Simulation summary

1. paramelaconite (Cu4O3), -1.5% uniaxial strain along [100]: PBEsol (remark: doubtful) strain energy 0.821 meV/atom, applied uniaxial stress (σ > 0 for tension) -1.483 GPa
2. trigonal CoNi2In3 (P-3m1, #164): r2SCAN+rVV10 mean density of states in a window of roughly ±0.2 eV centred on EF 0.386 states/eV per atom, degree of spin polarisation around EF -24.70 %, max. atomic spin moment ms 1.509 μB
3. tetragonal tungsten tetrabromide oxide (I4, #79), -2.25% biaxial strain in the (001) plane: HSE06 computed smallest direct gap 1.728 eV
4. tetragonal WPt4 (I4/m, #87), +2.4% biaxial strain in the (110) plane: PBEsol volume 15.3 A^3/atom
5. C6H6N2O2Te (P-1): LDA hole eff. mass (directional harmonic avg.) 2.302 m0
6. AgAlO2 (I-42d): LDA volume 12.1 A^3/atom [expt.: AgAlO2 (P63/mmc): volume = 11.09 Å³/atom (diffraction)]
7. LaCoRhPt3 (Imma): PBEsol (remark: not the ground state; doubtful: two programs disagree under PBEsol) max. atomic spin moment ms 1.248 μB
8. triclinic C3H6N8 (P-1, #2), at 1 GPa: HSE06+D3(BJ) me* 3.64 m0
9. antifluorite dilithium selenide (Fm-3m, #225): r2SCAN ν_VRH 0.184, isotropic aggregate VP 5.035 km s⁻¹, S-wave velocity of the polycrystalline material 3.134 km s⁻¹, θD from the mean sound velocity 391.6 K
10. WNi2Si2 (I4/mmm): r2SCAN formation energy -0.21 eV atom⁻¹
11. hexagonal V2InN (P63/mmc, #194): r2SCAN (remark: doubtful: it includes the strain energy of another functional's geometry) formation energy -0.67 eV atom⁻¹
12. monoclinic Ba3Sr3Ir3Al2Ga (Cm, #8): HSEsol computed energy gap 0.00 eV
13. HoOF (R-3m): r2SCAN magnetic moment per atom 1.33 Bohr magnetons per atom
14. tetragonal K2BaIrO4 (I-4m2, #119), +2% biaxial strain in the (001) plane, other dimensions held: AK13 magnetic moment per atom 0.00 Bohr magnetons per atom
15. monoclinic CeFeC2 (Cc, #9): r2SCAN formation energy -0.26 eV atom⁻¹
16. monoclinic In3PbBi (P21/m, #11): mBEEF volume 28.7 A^3/atom
17. orthorhombic Pb3SnSeTe2S (Pmm2, #25), -0.8% biaxial strain in the (001) plane: HSE06 unit-cell parameter a 4.365 Å, b 6.265 Å
18. tetragonal WFe4 (I4/m, #87): r2SCAN+rVV10 (remark: doubtful) computed energy gap 0.00 eV
19. cubic SrRuO3 (Pm-3m): HSE06 computed energy gap 0.00 eV [expt.: SrRuO3 (phase not stated): band gap = 0 eV (metallic, no gap)]
20. orthorhombic CdBe4S3Te2 (Imm2, #44), +2.25% shear strain between [001] and [100]: M06-SX computed smallest direct gap 2.205 eV
21. hexagonal stannous telluride (P63/mmc, #194), on the lattice of PbTe: HSE06 computed energy gap 0.00 eV [expt.: unstrained SnTe (Fm-3m): band gap = 0.18 eV]
22. trigonal SnGeS3 (P-31m, #162), on the lattice of SnGeSe3: r2SCAN+rVV10 mean density of states in a window of roughly ±0.2 eV centred on EF 0.556 states/eV per atom
23. cubic Ba2ScBiO6 (Fm-3m, #225): MACE-MPA-0 (machine-learned potential) lowest zone-centre optic mode frequency (negative when imaginary) -61.78 cm⁻¹
24. InGa7Te3Se5 (P3m1), +1.5% biaxial strain in the (0001) plane: mTASK computed smallest direct gap 1.288 eV